First-principles data

Crystal & Space group & Case & measured & Theory & Remark & Highest phonon wavenumber at q = 0 (without LO–TO splitting) [cm^-1] \\
\hline
zinc-blende InSb & F$\bar{4}$3m & +1% [001] uniaxial strain & unstrained InSb (zincblende, F-43m): highest zone-centre phonon 179.6 cm⁻¹ (300 K, polarized micro-Raman) & DFT-PBE & without LO-TO splitting & 166 \\
InSn4 & Ccce & - & - & PET-MAD-S 1.6 (machine-learned potential) & without LO-TO splitting & 141 \\
AsGaInSb & Pmm2 & - & - & DFT-PBE & without LO-TO splitting & 214 \\
Bi$_{2}$FeO$_{6}$Sc & R3 & (0001) plane strained biaxially by +1.5% & - & DFT-PBEsol & not the ground state; without LO-TO splitting & 615 \\
AlB2-type MgB2 & P6/mmm & +3% uniaxial strain along [1-100] & - & DFT-PBE & without LO-TO splitting & 683 \\
GeSe$_{6}$Sn$_{2}$ & P$\bar{3}$1m & +2.4% (0001) biaxial strain, out-of-plane dimension fixed & - & MACE-MPA-0+D3(BJ) (machine-learned potential) & without LO-TO splitting & 201 \\
L10 CuNi & - & (001) plane strained biaxially by -2.4% & - & EAM (force field) & without LO-TO splitting & 278 \\
MgSc & Pm$\bar{3}$m & at the lattice parameters of MgEr & - & PBEsol+U & without LO-TO splitting & 219 \\
AlCoCu$_{2}$ & Cmmm & - & - & SevenNet-l3i5 (machine-learned potential) & without LO-TO splitting & 368 \\
C$_{4}$HfTa$_{3}$ & Pm$\bar{3}$m & - & - & MACE-MPA-0 (machine-learned potential) & without LO-TO splitting & 624 \\
HfMoSi$_{6}$Ta & P2 & - & - & MACE-MPA-0 (machine-learned potential) & without LO-TO splitting & 374 \\
w-BN & P63mc & - & BN (hexagonal, AA' stacking, P63/mmc): highest zone-centre phonon 1366 cm⁻¹ (Raman spectroscopy) & DFT (LDA) & without LO-TO splitting & 1134 \\